Calculated properties

Formula; Space group; System; Method; Result; measured
HgSnMg₂O₄; R3m; -; PBE+D3(BJ); "density 6.071 g/cm3; mean nearest-neighbour (NN) spacing 2.166 angstrom; unit-cell parameter a 3.297 angstrom; lattice constant c 37.64 angstrom; average distance from the Sn site to its 6 nearest neighbors 2.138 angstrom"; -
ZnPb₂S₂Te; I4mm; under an applied pressure of 6 GPa; GGA-PBE; (V − V0)/V0 -11.52 %; -
Si₂CGe; R3m; -; GGA-PBE; ΔEf 0.4 eV atom⁻¹; -
Sc₄C₂Ge; R3m; -; rev-vdW-DF2; "density 3.511 g/cm3; mean nearest-neighbour (NN) spacing 2.365 angstrom; unit-cell parameter a 3.457 angstrom; lattice constant c 37.90 angstrom; mean radius of the first coordination shell around the scandium site 2.419 angstrom"; -
In3BAs4; Pm; +1.5% uniaxial strain along [010]; LDA; "E_strained − E_unstrained 1.281 meV/atom; uniaxial stress (+ tensile, − compressive) 1.151 GPa"; -
WMoMnB2; Cmmm; -; GGA-PBE; total magnetic moment per atom 0.4 μ_B/atom; -
Ti₂ZrPb₃O₉; P4/mmm; -; HSE03; theoretical E_gap 2.6 eV; -
Cs2AuInBr6; P4/mmm; -; GGA-PBEsol; cell volume per atom 33 Å³ per atom; -
CsCdBr3; P63/mmc; -1% uniaxial strain along [11-20]; HSE06@PBE; theoretical smallest valence-to-conduction band gap at the same k-point 3.946 eV; unstrained CsCdBr3 (P63/mmc): optical gap = 4.1 eV (experimental value quoted from earlier work)
Sb₄NI; P3m1; -; LDA; ΔEf 0.2 eV atom⁻¹; -
YScO3; P2/m; +1% biaxial strain in the (001) plane, other dimensions held; LDA; directionally averaged hole effective mass (harmonic mean) 0.887 m_e; -
lithium calcium germanate; I4̄2m; -1% (001) biaxial strain; GW (G0W0 from PBE); theoretical E_gap 6.8 eV; -
Zn₅S₄Se; I4̄m2; -; GGA-PBEsol; CBM effective mass 0.15 m_e; -
Zr₂HfN₃; Immm; +1% (100) biaxial strain; GGA-PBEsol; cell volume per atom 12 Å³ per atom; -
PbSi₆C₇; R3m; -; GGA-PBEsol; "density 4.819 g/cm3; mean nearest-neighbour (NN) spacing 1.899 angstrom; unit-cell parameter a 3.163 angstrom; lattice constant c 54.86 angstrom; average distance from the Pb site to its 4 nearest neighbors 2.160 angstrom"; -
CdHgSSe; P3m1; -; MACE-MPA-0 (machine-learned potential); bulk modulus 43 GPa; -
Ni₈Ge₃Si₅; Cm; -; PET-OMat-S (machine-learned potential); bulk modulus 152 GPa; -
monoclinic potassium hexabromostannate(IV); -; -; r²SCAN; CBM effective mass 0.66 m_e; -
HfZr3CN3; R3m; +1.5% uniaxial strain along [1-100], other dimensions held; PET-OMat-S (machine-learned potential); "E_strained − E_unstrained 3.426 meV/atom; uniaxial stress (+ tensile, − compressive) 5.961 GPa"; -
MoWS₄; -; sheet; LDA; electron affinity 4.2 eV; -
CdAg₂Mg; Fm3̄m; -; GGA-PBE; "second-order elastic constant C44 48.57 GPa; isotropic Poisson ratio (VRH) 0.366"; -
Sn₂Ge₂SSe₃; Pm; -; rev-vdW-DF2; directionally averaged hole effective mass (harmonic mean) 0.355 m_e; -
spinel ZnGa2O4; Fd-3m; +3% uniaxial strain along [111], other dimensions held; MACE-MPA-0 (machine-learned potential); "E_strained − E_unstrained 8.838 meV/atom; uniaxial stress (+ tensile, − compressive) 8.572 GPa"; -
wurtzite cadmium(II) selenide; P6₃mc; -; HSE; theoretical smallest valence-to-conduction band gap at the same k-point 1.625 eV; band gap = 1.75 eV (n-type)